Computed values

We ran r2SCAN+U on MnSe2O5 (#15) and found that its bulk modulus is 44 GPa.

We ran r²SCAN on GaBa3Ge3 (#44) and found that its net magnetic moment is 0.0 μB/atom.

We ran r²SCAN on AgSnF6 (P-1) and found that its volume is 15 Å³/atom. When it is measured, the volume is 14.73 Å³/atom (diffraction).

We ran PBEsol+DMFT at 600 K, paramagnetic on RhCuSr3O6 (#15) and found that its instantaneous local moment by DMFT is 1.398 μB and its lasting local moment by DMFT is 0.81 μB.

We ran r²SCAN on the (01-12) surface of PbCdF6 (R-3) and found that its surface energy is 0.3 J/m2.

When TiSc3O6(21-34) (#148) is calculated with r²SCAN, the surface energy is 1.4 J/m2.

When Al2CaSi2 (#164) is calculated with r²SCAN, the bulk modulus is 67 GPa.

We ran r2SCAN+rVV10 on CdHgSeS (#9) and found that its shear modulus is 14 GPa and its Young's modulus is 39 GPa.

When Mn5GeSi2 (#38) is calculated with r²SCAN, the largest atomic moment is 3.32 μB, the magnetisation is 1.60 T, the size of the spin polarisation at Fermi level is 7 % and the lead of parallel spins over the best other order is 32 meV per magnetic atom.

We ran r²SCAN on Ta (Im-3m) and found that its excess of the states just below the Fermi level over those just above is 20.7 % and its density of states on the side that has fewer is 1.07 per eV per atom.

We ran r²SCAN on MgAg2SiSe3S (#8) and found that its calculated band gap is 1.4 eV.

When the (110) surface of NaGdTi2O6 (Pmn21) is calculated with r²SCAN, the surface energy is 1.2 J/m2.

When Pt2MgSi2(110) (#129) is calculated with r²SCAN (remark: perhaps lowered by a distortion), the surface energy is 0.9 J/m2.

We ran r²SCAN on tetragonal Ti3Bi4O12 and found that its mean voltage with Li down to 1.5 V is 2.19 V, its capacity for Li down to 1.5 V is 275 mAh/g, its change of volume with Li down to 1.5 V is 73 % and its share of the capacity that fully reducing Bi could supply is 100 %.

We ran r2SCAN+U on V3CaO6 (#14) and found that its formation energy is -2.7 eV/atom.

We ran r²SCAN on InPd2Sr(102) (#62) and found that its surface energy is 0.9 J/m2.

When orthorhombic NiTiSi(112) (#62) (spin polarization neglected) is calculated with r²SCAN, the surface energy is 2.4 J/m2.

We ran r²SCAN on Pt8Ti(110) (#139) and found that its surface energy is 1.9 J/m2.

We ran r2SCAN+rVV10 on Pb2RbF5 (#71) and found that its volume is 18 Å³/atom.

We ran r²SCAN on NiTiGe (#62) and found that its density is 7.23 g/cm³, its energy above competing phases is 48 meV/atom, its cohesive energy is 5.11 eV/atom and its states at Fermi level is 0.12 per eV per atom. As measured, it has a density of 7.11 g/cm³ (NiTiSi type, 293 K, X-ray density, X-ray diffraction).

When V5Ge4 (Pnma) is calculated with r²SCAN, the density is 6.87 g/cm³, the energy above competing phases is 63 meV/atom, the cohesive energy is 4.63 eV/atom and the states at Fermi level is 0.39 per eV per atom.

When V2SiO5 (#141) is calculated with HSE, the volume is 11 Å³/atom.

We ran r2SCAN+rVV10 on H3PO4 (#146) and found that its density is 1.96 g/cm³, its energy above competing phases is 14 meV/atom and its cohesive energy is 4.37 eV/atom. Measurements on H3PO4 (P21/c) find a density of 2 g/cm³ (flotation) and a cohesive energy of 3243.3 kJ/mol (298 K).

When InTi3C2 MAX phase is calculated with r²SCAN, the formation energy is -0.9 eV/atom.

We ran PBEsol+DMFT at 600 K with a fixed double counting on Nb2ZrC2 (#166) (double counting: fixed, bands: pbesol, kelvin: 600) and found that its magnetic ions' share of the states at the poorer edge of the gap by DMFT, taken as 0 if there is no gap or a wide band sets it is 0.00 %.

We ran r²SCAN on Y2IrGe2 (C2/m) and found that its density is 8.26 g/cm³, its energy above competing phases is -9 meV/atom, its cohesive energy is 5.64 eV/atom and its states at Fermi level is 0.39 per eV per atom.

We ran r²SCAN on Ca2CoGa4Ge2 (I4/mmm) and found that its net magnetic moment is 0.0 μB/atom.

We ran r²SCAN on Ca10Si3O24S3F2 (#174) and found that its volume is 13 Å³/atom.

When FeSiB (#12) is calculated with r2SCAN+DMFT at 600 K with a fixed double counting, the magnetic ions' share of the states at the poorer edge of the gap by DMFT, taken as 0 if there is no gap or a wide band sets it is 0.00 % and the mean lasting moment of the Fe atoms by DMFT is 0.45 μB.

We ran r²SCAN on Ba(BrO3)2·H2O (#15) and found that its density is 3.95 g/cm³, its energy above competing phases is 98 meV/atom and its cohesive energy is 3.26 eV/atom. Experiment gives it a density of 3.95 g/cm³.

When Sc2AsSe (#194) is calculated with r2SCAN+rVV10, the density is 4.96 g/cm³, the energy above competing phases is -11 meV/atom, the cohesive energy is 5.34 eV/atom and the states at Fermi level is 0.52 per eV per atom.

When Y4ZnSe3 (I4/mmm) is calculated with r²SCAN, the net magnetic moment is 0.0 μB/atom.